compound  symmetry  method  result  experiment
monoclinic iron titanium telluride FeTi4Te8  C2/m, no. 12  r2SCAN+rVV10  heat of formation -0.73 eV/atom  -
orthorhombic PuTeBr  Cmcm, no. 63  r2SCAN+rVV10  E_hull 70 meV per atom; E_coh 4.14 eV/atom; crystallographic density D_x 6.83 g/cm3; E_form (SOC) -1.528 eV/atom  -
cubic copper nickel selenide CuNi4Se8  F-43m, no. 216  HSE06  largest sphere-integrated Ni moment magnitude 0.80 μ_B; largest sphere-integrated Se moment magnitude 0.20 μ_B; largest sphere-integrated Cu moment magnitude 0.12 μ_B  -
hexagonal intermetallic Sc6AuBi2  P-62m, no. 189  r2SCAN  DOS at E_F 0.61 per eV per atom  -
tetragonal intermetallic Sc2Cu2Bi  P4/mbm, no. 127  r2SCAN  ε_2^inter(3 eV) 15; ε_2^inter(5 eV) 7.3  -
tetragonal intermetallic Y3Ru2Ga  P4/mmm, no. 123  r2SCAN  ω_p 5.14 eV; v_F,rms 6.33 ×10⁵ m/s; ρλ 12.5 ×10⁻¹⁶ Ω m²; minimum plasma energy ħω_p 4.28 eV; ω_p,max 5.51 eV; ρ_0λ along the best axis 10.8 ×10⁻¹⁶ Ω m²  -
monoclinic intermetallic La3Cu2Ga4  C2/m, no. 12  r2SCAN  reflectance at a wavelength of 450 nm 50 %; reflectance at a wavelength of 550 nm 51 %; reflectance at a wavelength of 633 nm 49 %; reflectance at a wavelength of 650 nm 51 %  -
trigonal ordered CsCeSe1.5S0.5  P3m1, no. 156  r2SCAN+rVV10  selenium 4p band centre (filled states only, valence band top at zero) -2.59 eV; number of 3p electrons per sulfur atom in filled states 4.9; sulfur 3p band centre (filled states only, valence band top at zero) -2.94 eV  -
tetragonal intermetallic Zr12RhIn3  P4/mmm, no. 123  r2SCAN  V/N 21.8 Å³ per atom  -
LiAgHfSe3  P21/m  r2SCAN with spin–orbit coupling  VB spin splitting 0.00 meV; k-linear spin-splitting coefficient of the valence band 0.00 eV Å; magnitude of the conduction-band spin splitting 0.00 meV; conduction-band spin-splitting coefficient α 0.00 eV Å  -
triclinic iron oxide Fe7O8  P-1, no. 2  r2SCAN+U  shortest Fe–O distance 2.00 angstrom  -
rhombohedral cesium potassium silver arsenide Cs2KAg3As2  R-3m, no. 166  HSE06  calculated band gap E_g 1.94 eV  -
triclinic C18H10O4  P-1, no. 2  r2SCAN+rVV10  V/N 9.6 Å³ per atom  volume 10.14 Å³/atom (173 K, diffraction)
BiScIrO6  P-31c  r2SCAN  mean net atomic charge of Bi from Bader analysis 2.13 e; mean net atomic charge of Sc from Bader analysis 2.11 e; mean net atomic charge of Ir from Bader analysis 2.24 e; mean net atomic charge of O from Bader analysis -1.08 e  -
orthorhombic silver scandium zirconium sulfide AgScZrS4  Imma, no. 74  r2SCAN  first-order pressure coefficient of the electronic gap -32.1 meV/GPa; calculated V(dE_g/dV) 2.41 eV; calculated slope of the minimum direct gap vs. ln(V/V_0) 2.41 eV; bulk modulus under hydrostatic loading 75.1 GPa  -
monoclinic scandium protactinium sulfide ScPaS4  C2/m, no. 12  r2SCAN+rVV10  average QTAIM atomic volume of Sc 10.3 Å^3; average QTAIM atomic volume of Pa 18.6 Å^3; average QTAIM atomic volume of S 30.4 Å^3  -
triclinic niobium fluoride Nb2F13  P-1, no. 2  r2SCAN+rVV10  bulk modulus B 13 GPa  -
Ca5Au4Ga  P4/mmm  r2SCAN  L* value 77; a* (CIELAB colour) 9; CIELAB b* 10; C* value in CIELAB color space 14  -
monoclinic intermetallic Ru5Ir  Cm, no. 8  r2SCAN  heat of formation -0.03 eV/atom  -
triclinic magnesium technetium nitride Mg2TcN3  P-1, no. 2  r2SCAN  electron mass 11° off the [101] direction 1.6 m₀; electron mass 27° off the [1−1−1] direction 2.8 m₀; electron mass 21° off the [11−1] direction 5.0 m₀  -
tetragonal intermetallic MnNi14Al  P4/mmm, no. 123  r2SCAN  heat of formation -0.13 eV/atom  -
LaPt5Ge2  Immm  r2SCAN  mean imaginary dielectric constant ε₂ due to interband transitions at wavelengths of 800 to 2500 nm 36  -
rhombohedral Y8RhGe3Te4  R-3m, no. 166  r2SCAN+rVV10  ε_2^inter(0.5 eV) 12; ε_2^inter(0.75 eV) 12; ε_2^inter(1 eV) 10; ε_2^inter(1.25 eV) 13; ε_2^inter(1.5 eV) 14; ε_2^inter(2 eV) 11  -
triclinic C10H10O6  P-1, no. 2  r2SCAN+rVV10  hole effective mass m_h* at 20° from [001] 6.0 m₀; hole effective mass at 18° from [1−11] 17 m₀; m_h* (19° from b*) 42 m₀  -
C14H14Sn  P-1  r2SCAN+rVV10  electron mass 24° off the [101] direction 3.2 m₀; electron mass 4° off the [10−1] direction 7.7 m₀  -
rhombohedral intermetallic La3Pd8Zn  R3m, no. 160  r2SCAN  ħω_p (intraband, unscreened) 2.57 eV; minimum principal-axis bare plasma energy ħω_p,min 2.25 eV; energy of the lowest-lying plasmon 10.11 eV; total solar absorptance of an opaque surface 45 %; T_vis of a 10 nm film 23 %; width of the energy range where the principal components of Re ε differ in sign 0.00 eV  -
cubic intermetallic CeIn3  Pm-3m, no. 221  r2SCAN  maximum spin moment within an atomic sphere 0.96 μ_B  ordered moment 0.48 μB (for Ce, neutron diffraction)
monoclinic Sr2GeSe2S2  P2_1/m, no. 11  r2SCAN+rVV10  rigidity modulus 20.4 GPa; E-modulus 52.1 GPa; Poisson's ratio 0.28; crystallographic density D_x 4.26 g/cm3; bulk modulus under hydrostatic loading 38.9 GPa; elastic anisotropy index Aᵁ 0.89  -
orthorhombic Nd4N2Te3  Pnma, no. 62  r2SCAN+rVV10  average QTAIM atomic volume of Nd 20.7 Å^3; average QTAIM atomic volume of N 16.9 Å^3; average QTAIM atomic volume of Te 42.8 Å^3  -
rhombohedral cesium sodium protactinium selenide Cs4NaPa3Se8  R-3m, no. 166  r2SCAN+rVV10  electron band mass 1.10 m₀  -
stronalsite (Na2SrAl4Si4O16)  -  r2SCAN shifted to the HSE06 gap  long-wavelength refractive index 1.55; high-frequency dielectric constant 2.39; refractive index at 589 nm 1.56; static electronic birefringence 0.005; refractive-index anisotropy at 589 nm 0.005; Abbe number V_d 76  refractive index 1.574 (stronalsite, at 589 nm, greatest principal value)
orthorhombic TcCl2F2  Immm, no. 71  r2SCAN+rVV10  shortest Tc–F distance 1.90 angstrom; shortest Tc–Cl distance 2.34 angstrom  -